Calculated properties

r2SCAN meta-GGA gives BaY3InSi2 (space group Pmmn) a net spin moment of 0.0 Bohr magnetons per atom.
r2SCAN meta-GGA predicts that CuIr2O5 (space group Pc) has a ΔEf of -0.9 eV per atom.
r2SCAN meta-GGA predicts that Sn5Si (space group C2/m) has a ρ_calc of 5.32 g cm⁻³, an energy above the lowest-energy combination of other phases of 65 meV/atom, an atomisation energy per atom of 3.43 eV per atom and an electronic density of states at the Fermi level N(EF) of 0.01 per eV per atom.
r2SCAN+rVV10 predicts that orthorhombic MnP (space group Pnma) has a calculated energy band gap of 0.0 eV. In the lab, it shows a band gap of 0 eV (a metal, no gap).
r2SCAN+rVV10 predicts that MgNi2Bi (space group P3) has a ρ_calc of 8.46 g cm⁻³, an energy above the lowest-energy combination of other phases of 60 meV/atom, an atomisation energy per atom of 3.64 eV per atom and an electronic density of states at the Fermi level N(EF) of 0.59 per eV per atom.
GW (G₀W₀@r2SCAN) predicts that CsBaSi2NH6F22 (space group P1) has a calculated energy band gap of 10.6 eV.
r2SCAN meta-GGA gives PdRuO2 (space group P2_1/m) a site magnetic moment (max.) of 0.59 μ_B, a saturation magnetization of 0.00 T, an unsigned degree of spin polarisation at EF of 0.00 % and an energy gain of the FM state over the most stable alternative spin configuration of -6 meV per magnetic atom.
DFT (PBEsol) predicts that ScHf2Ni9 (space group R-3m) has a shear modulus G of 82 GPa and a Young's modulus E of 215 GPa.
r2SCAN+rVV10 predicts that MgSnSe (space group Cm) has a cell volume per atom of 29 Å³ per atom.
r2SCAN+rVV10 predicts that TlPb2BiO4 (space group Cmm2) has a ρ_calc of 9.31 g cm⁻³, an energy above the lowest-energy combination of other phases of 12 meV/atom and an atomisation energy per atom of 3.99 eV per atom.
HSE06 hybrid DFT predicts that Cu2ZnO4 (space group P2/c) has a calculated energy band gap of 1.6 eV.
r2SCAN+rVV10 predicts that Ca2Y3Bi3 (space group P6_3/mcm) has a ρ_calc of 6.87 g cm⁻³, an atomisation energy per atom of 4.04 eV per atom and an electronic density of states at the Fermi level N(EF) of 0.474 per eV per atom.
r2SCAN+rVV10 gives GeSeS (space group P21/c) a cell volume per atom of 28 Å³ per atom.
PBEsol+DMFT at 600 K with a fixed double counting, paramagnetic gives CoPd6PtSi4 (space group P-62m) (double counting: fixed, bands: pbesol, kelvin: 600) a DFT+DMFT mass enhancement factor of 2.65, a Sommerfeld parameter γ per f.u. in dynamical mean-field theory (DMFT) of 52.3 mJ/(mol K²), a largest screened local moment along one axis from paramagnetic DMFT of 1.03 μ_B and a largest DMFT instantaneous local moment m_inst along the spin quantisation axis of 1.62 μ_B.
r2SCAN meta-GGA predicts that LaCu5Si (space group I4/mcm) has a ΔEf of 0.0 eV per atom.
DFT (PBEsol) gives a Zr3Co(041) slab (space group Cmcm) (treated as non-magnetic) a surface energy per unit area of 1.9 J/m².
r2SCAN meta-GGA predicts that Ba3Sc2Cr2P2O5 (space group I4/mmm) has a net spin moment of 0.0 Bohr magnetons per atom.
r2SCAN+rVV10 predicts that HgReCl6 (space group P-31c) has a shear modulus G of 5 GPa and a Young's modulus E of 14 GPa.
G₀W₀@HSE06 gives ZnTe (space group R-3) (start: HSE06) a min. Eg^dir (G0W0, HSE06 start) of 3.26 eV and a G0W0 offset of the lowest direct gap above the band gap (HSE06 starting point) of 0.05 eV. As measured, ZnTe (F-43m) has a band gap of 2.26 eV.
r2SCAN+rVV10 predicts that CaV2O6 (space group C2/m) has a calculated energy band gap of 2.9 eV.
r2SCAN meta-GGA gives ZnAlGeN3 (space group P2_1) a net spin moment of 0.0 Bohr magnetons per atom.
r2SCAN+rVV10 gives Cd6TeSe5 (space group P3m1) a calculated energy band gap of 0.4 eV.
r2SCAN meta-GGA predicts that a Co6NiPt(211) slab (space group Fm-3m) has a surface energy per unit area of 2.4 J/m².
r2SCAN meta-GGA gives a Ni5SbSe2(001) slab (space group I4/mmm) (treated as non-magnetic) a surface energy per unit area of 0.1 J/m².